Simulation summary

According to PET-MAD-S 1.6+D3(BJ) (machine-learned potential), the lead tin oxide PbSnO2 [P4/nmm] has an average volume per atom of 19.4 Å^3/atom. At the r²SCAN level, Sn2S3Se [R-3m] shows an average volume per atom of 24.6 Å^3/atom. According to GGA-PBE, the potassium sodium gold oxide KNa2AuO [P4/mmm] has an average volume per atom of 23.0 Å^3/atom. According to GGA-PBEsol, Al7InP2As2Sb4 [Cm] has an average volume per atom of 25.8 Å^3/atom. According to vdW-DF-C09, the lutetium aluminum oxide LuAlO3 [R3c] has an average volume per atom of 10.0 Å^3/atom. According to SevenNet-l3i5+D3(BJ) (machine-learned potential), PbSrBa2F4Cl2I2 [Pm] has an average volume per atom of 25.2 Å^3/atom. According to r2SCAN+D3(BJ), YBr [P-3m1] has an average volume per atom of 30.6 Å^3/atom. At the optB88-vdW level, chalcopyrite MgSiP2 shows an average volume per atom of 21.1 Å^3/atom. In experiments on MgSiP2 (I-42d), the volume is 20.65 Å³/atom (diffraction). At the r²SCAN level, intermetallic ZnAg3 [P63/mmc] shows an average volume per atom of 16.5 Å^3/atom. According to GGA-PBE, MgLaHg2 [Fm-3m] has an average volume per atom of 25.8 Å^3/atom. According to MACE-MPA-0 (machine-learned potential), Ge2N2O [Cmc21] has an average volume per atom of 14.2 Å^3/atom. Experiment gives it a volume of 13.68 Å³/atom (diffraction). At the GGA-PBEsol level, the platinum palladium silicide PtPdSi2 [Pmn21] shows an average volume per atom of 14.7 Å^3/atom. According to PET-MAD-S 1.6 (machine-learned potential), the niobium telluride Nb5Te4 [I4/m] has an average volume per atom of 22.3 Å^3/atom. When it is measured, the volume is 21.63 Å³/atom (diffraction). According to GGA-PBEsol, the strontium hafnium cadmium antimonide SrHfCd4Sb4 [P2/m] has an average volume per atom of 26.3 Å^3/atom. According to r²SCAN, Sn4Si4C5Ge3 [Pm] has an average volume per atom of 17.0 Å^3/atom. At the PET-OMat-S (machine-learned potential) level, ZnYSiN3 [Cc] shows an average volume per atom of 12.6 Å^3/atom.